DFT results

1. Au3Cu7 in C2/m, (100) surface, 6.6 Å film: GGA-PBEsol density of states within about 0.2 eV of the Fermi energy 0.332 states/eV per atom
2. Al2In4N3AsP2 in R3, No. 146: PET-OMat-S (machine-learned potential) volume 19.0 A^3/atom
3. Pd12W in Im-3, No. 204: HSE (remark: doubtful: it includes the strain energy of another functional's geometry) E_f -0.07 eV per atom
4. PdAuIn in R-3m: SevenNet-0 (machine-learned potential) volume 20.4 A^3/atom
5. In3AsSSe2 in Pmn2_1, No. 31, (1 0 0) surface, 4.1 Å thick layer: GGA-PBEsol ionization energy 5.59 eV
6. CdIn4Sb4S in R3m: HSEsol computed minimum direct band gap 0.161 eV
7. FrMnSb in P4/nmm, Si substituting for Sb, 1 in 8: GGA-PBEsol ΔE_sub 1.18 eV
8. Pb3Al2La2Ge in P3m1, No. 156: GGA-PBEsol E_f -0.25 eV per atom
9. Cu2Ca2Si in C2/c, No. 15: GGA-PBEsol minimum optical phonon frequency ω_min at the Γ point (imaginary modes negative) 101.0 cm⁻¹
10. NbTa2 in I4/mmm, No. 139, (1 0 0) surface, 11.5 Å thick layer: r²SCAN density of states within about 0.2 eV of the Fermi energy 1.064 states/eV per atom
11. CoAu2Zn5, (100) film, about 8 Å thick (on the ordered crystal's own axes), with Pt for the outermost Au: SOGGA work function φ 4.53 eV
12. ReSrO3 in C2/m, No. 12, (1 0 0) surface, 12.3 Å thick layer: HSEsol+SOC computed E_gap 1.74 eV
13. Hg3STe2 in Imm2, No. 44, (0 1 0) surface, 6.7 Å thick layer: GGA-PBEsol EA 4.27 eV
14. hexagonal cesium vanadium trichloride: HSE (remark: not the ground state) volume 29.4 A^3/atom; vs measured: volume = 27.28 Å³/atom (diffraction)
15. PtRbCsC2 in P3m1, No. 156, neutral antisite cesium on the rubidium sublattice (CsRb), 30-atom supercell, referenced to the pure elements: r2SCAN+rVV10 E_form -0.13 eV
16. Al7P4As2Sb in R3m, No. 160, neutral phosphorus monovacancy (VP) (site 3 of 4), 56-atom supercell: EV93 (remark: doubtful) net μ_spin per cell 0.336 Bohr magnetons, maximum local spin moment 0.020 Bohr magnetons
17. Ti2LaBa2O7 in I4/mmm, No. 139: MGGAC density of states within about 0.4 eV of the Fermi energy 0.301 states/eV per atom
18. NbZr5B4C in C2/m, No. 12: GGA-PBEsol volume 14.6 A^3/atom
19. In3Ag13 in Amm2, No. 38: WC (remark: doubtful) density of states within about 0.4 eV of the Fermi energy 0.261 states/eV per atom
20. In7AlN8 in P3m1, neutral In vacancy (site 3 of 7), 48-atom cell: B3PW91 net μ_spin per cell 3 Bohr magnetons, maximum local spin moment 0.578 Bohr magnetons
21. 2Ha-tantalum diselenide: vdW-DF density of states within about 0.4 eV of the Fermi energy 0.675 states/eV per atom
22. SrMgAgAl2 in Imm2: r2SCAN+D3(BJ) density of states within about 0.4 eV of the Fermi energy 0.452 states/eV per atom
23. YNaK2Cl6 in R-3, No. 148: GGA-PBEsol C44 4.07 GPa, Γ-point frequency of the computational cell's topmost phonon branch 273.8 cm⁻¹
24. AlZnAuSc, film with its surfaces parallel to the (110) planes, ca. 9 Å thick, outermost zinc exchanged for cadmium: HISS+SOC work function φ 4.15 eV
25. Au3Mg4As in R-3m, No. 166, gold-site cadmium (CdAu) (14-fold site), 1 of 12 replaced: r²SCAN density of states within about 0.4 eV of the Fermi energy 0.260 states/eV per atom
26. BaTeI in C2/m, No. 12, neutral barium monovacancy (VBa), 30-atom supercell: r²SCAN computed maximum gap around the Fermi energy 1.386 eV, computed gap between the highest occupied and lowest unoccupied levels 1.386 eV
27. double perovskite cesium sodium lanthanum chloride, sodium-site calcium (CaNa), 1 of 4 replaced: r²SCAN a-axis length 11.01 angstrom, mean dopant-site bond length (CN = 6) 2.694 angstrom, volume change per atom 0.872 %
28. Cd3LiCsO4 in Cm, No. 8, neutral cadmium monovacancy (VCd) (site 1 of 3), 27-atom supercell: MVS net μ_spin per cell 2 Bohr magnetons, maximum local spin moment 0.691 Bohr magnetons
29. Al4GaAs2Sb3 in I-4m2, No. 119: HSE computed E_gap 1.58 eV
30. Ni6W7 in R-3m, No. 166, (10-11) surface, 12.2 Å thick layer: HSE (remark: doubtful: it includes the strain energy of another functional's geometry) surface formation energy 3.18 J/m²
31. WTaN2 in Cmc2_1, No. 36, (1 1 0) surface, 12.2 Å thick layer: GGA-PBEsol density of states within about 0.2 eV of the Fermi energy 0.410 states/eV per atom
32. K3SiF7 in P4/mbm, No. 127, neutral fluorine monovacancy (VF) (3-fold site), 44-atom supercell: WC net μ_spin per cell 1 Bohr magnetons